Relaxed structures from a DFT study of 3C-SiC (F-43m) with Tl on 3.12% of the C sites (1.5×10²¹ cm⁻³); periodic array of neutral dopants, at the undoped r2SCAN lattice

They can include metastable forms, forms that only their symmetry keeps from distorting, and reference structures, such as a clean host or a free molecule. Many lattices were held, and may come from another functional.

A doped cell (31 C, 32 Si and 1 Tl atoms, net moment 1.1 μB), relaxed in r2SCAN on the undoped crystal's lattice:
64
Lattice="8.7134 0 0 0 8.7134 0 0 0 8.7134" pbc="T T T"
Si 4.371 0.003 0.006
Si 2.186 2.185 0.007
Si 6.506 2.209 0.006
Si 4.392 4.322 0.006
Si 8.712 4.344 0.006
Si 6.529 6.528 0.007
Si 8.478 0.235 0.245
Si 2.419 6.297 0.239
C 5.447 1.094 1.098
C 3.277 3.263 1.097
C 7.621 3.268 1.097
C 5.451 5.437 1.097
C 1.099 1.158 1.163
C 1.086 5.376 1.158
C 3.34 7.629 1.16
C 7.555 7.615 1.164
Si 2.186 0.004 2.191
Si 6.505 0.002 2.214
Si 4.36 2.177 2.181
Si 8.712 2.209 2.213
Si 2.185 4.322 2.212
Si 6.538 4.354 2.181
Si 4.393 6.528 2.212
Si 8.711 6.528 2.191
C 3.278 1.094 3.267
C 7.62 1.094 3.272
C 1.092 3.266 3.269
C 5.449 3.265 3.269
C 3.278 5.436 3.27
C 7.621 5.436 3.267
C 1.093 7.622 3.269
C 5.448 7.622 3.269
Si 4.393 0.002 4.325
Si 8.712 0.003 4.347
Si 2.186 2.209 4.326
Si -0.001 4.321 4.326
Si 2.187 6.527 4.348
Si 6.506 6.528 4.326
Si 6.538 2.177 4.358
Si 4.361 4.353 4.358
C 5.451 1.093 5.441
C 1.086 1.155 5.379
C 3.277 3.267 5.441
C 7.621 3.263 5.441
C 1.099 5.372 5.376
C 5.447 5.436 5.441
C 3.343 7.614 5.376
C 7.558 7.628 5.377
Si 2.422 0.231 6.296
Si 8.481 6.294 6.296
Si 6.529 0.003 6.532
Si 4.392 2.208 6.532
Si 8.712 2.185 6.532
Si 2.186 4.344 6.531
Si 6.506 4.322 6.532
Si 4.371 6.528 6.531
C 3.34 1.155 7.632
C 7.558 1.156 7.621
C 1.093 3.265 7.626
C 5.448 3.266 7.626
C 3.339 5.376 7.619
C 7.559 5.375 7.632
Tl 1.088 7.626 7.626
C 5.45 7.622 7.626
